Computed values

formula & symmetry & system & functional & remark & result & experiment \\
\hline
Fe$_3$Pt$_2$Mn$_3$ & R$\bar{3}$m, no. 166 & - & GGA-PBEsol & not the ground state & DOS within ~0.2 eV of E$_F$ 1.056 states/eV per atom; spin polarization near the Fermi level 6.94 %; highest spin moment of any atom 3.098 Bohr magnetons & - \\
Cu4FeSi2S7 & C2 & - & GGA-PBEsol & not the ground state & formation energy -0.5 eV/atom & - \\
vanadium dioxide & Fm$\bar{3}$m, no. 225 & keeping the WO$_2$ lattice & LDA+U & - & net spin moment 0.4 Bohr magnetons per atom & - \\
Pb5CdSeTe5 & P3m1 & - & HSE06 hybrid DFT & - & computed band-gap energy 1.1 eV & - \\
TiAl$_2$BaO$_6$ & R3, no. 146 & R3 ordering, 67% unlike pairs & HSE06 hybrid DFT & - & E$_{rel}$ (reference: R$\bar{3}$ ordering, 67% unlike pairs) 0.648 meV/atom & - \\
Ag$_2$BaGeS$_4$ & I222, no. 23 & - & r2SCAN meta-GGA & - & computed band-gap energy 1.1 eV & Ag2BaGeS4 (I-42m): band gap = 2.02 eV (powder, UV-Vis-NIR diffuse reflectance) \\
Ti3N4 & Pnma & on the lattice of Zr3N4 & HSEsol+SOC & doubtful: a control may not isolate what it is meant to, or may not be quite as described & computed minimum direct band gap 1.789 eV & - \\
AlB2-type hafnium diboride & P6/mmm, no. 191 & under uniaxial strain of +3% in the [1$\bar{1}$00] direction & TPSS & - & DOS within ~0.2 eV of E$_F$ 0.108 states/eV per atom & - \\
Al$_3$B$_4$P$_5$As$_2$ & Imm2, no. 44 & -1.5% (010) biaxial strain & HSE06 hybrid DFT & - & computed minimum direct band gap 0.156 eV & - \\
MnCo2Mg3 & P4/mmm & - & HISS & doubtful: it relaxed to a cell whose proportions differ from the given one's by over 8% & net spin moment 1.5 Bohr magnetons per atom & - \\
Pt$_3$Sn$_2$S$_5$Se$_5$ & P3m1, no. 156 & under 4 GPa pressure & r2SCAN+D3(BJ) & - & unit-cell parameter a 3.662 Å; c-axis lattice parameter 25.61 Å; mass density 7.693 g/cc; mean nearest-neighbour (NN) spacing 2.502 Å; min. S–1NN distance 2.414 Å; largest S–ligand distance in the first coordination shell 2.570 Å & - \\
SnCdCu$_2$SeTe$_3$ & Ama2, no. 40 & - & MACE-MPA-0 (machine-learned potential) & - & transverse acoustic velocity v$_T$ in polycrystalline form 1.624 km/s; θ$_D$ from elastic constants 175.1 K & - \\
LuSeCl & Pmmn, no. 59 & - & HSE06+D3 & - & computed band-gap energy 3.2 eV & - \\
SnGe11 & C222 & - & GGA-PBEsol & - & formation energy 0.0 eV/atom & - \\
FeRu$_2$V$_5$ & I4/mmm, no. 139 & [001] axis strained by +2%, remaining dimensions unchanged & GGA-PBEsol & - & DOS within ~0.2 eV of E$_F$ 0.887 states/eV per atom; E$_{strained}$ − E$_{unstrained}$ 6.596 meV/atom; uniaxial tensile stress (negative in compression) 8.566 GPa & - \\
ErZrBi & P4/nmm & - & r2SCAN meta-GGA & - & spin polarization near the Fermi level -70.59 %; highest spin moment of any atom 2.550 Bohr magnetons & - \\
InAlY$_2$N$_4$ & Cmmm, no. 65 & - & HLE17 & - & electron effective mass m* 0.13 mₑ & - \\
Ti$_2$NiFeO$_6$ & R3, no. 146 & - & HSE06 hybrid DFT & - & highest spin moment of any atom 3.678 Bohr magnetons & - \\
ZrLi$_2$Rb$_2$S$_4$ & C2, no. 5 & - & GGA-PBEsol & doubtful & electron effective mass m* 1.70 mₑ & - \\
SnHfSe$_2$Te$_2$ & Cm, no. 8 & - & r2SCAN+D3(BJ) & - & mass density 6.667 g/cc; mean nearest-neighbour (NN) spacing 2.741 Å; unit-cell parameter a 14.78 Å; length of lattice vector b 3.833 Å; c-axis lattice parameter 6.993 Å; conventional unit-cell parameter β 116.8 ° & - \\
BaAuAg & C2/m & on the lattice of SrAuAg & GGA-PBEsol & - & DOS within ~0.2 eV of E$_F$ 0.329 states/eV per atom & - \\
Ga$_2$Y$_2$ScN$_5$ & Imm2, no. 44 & keeping the ScIn$_2$Ga$_2$N$_5$ lattice & GGA-PBEsol & - & bulk modulus B$_0$ 180 GPa & - \\
CsTlSnF6 & P312 & - & PBEsol+D3(BJ) & doubtful: it relaxed to a cell whose proportions differ from the given one's by over 8% & formation energy -2.6 eV/atom & - \\
Fe5Co2Ni5 & C2/m & - & MACE-MPA-0 (machine-learned potential) & - & G$_{Hill}$ 77.59 GPa; polycrystalline Young's modulus (Hill) 202.7 GPa; polycrystalline Poisson's ratio ν (Hill average) 0.306; longitudinal acoustic velocity (polycrystalline average) 5.760 km/s; transverse acoustic velocity v$_T$ in polycrystalline form 3.046 km/s; θ$_D$ from elastic constants 450.0 K & - \\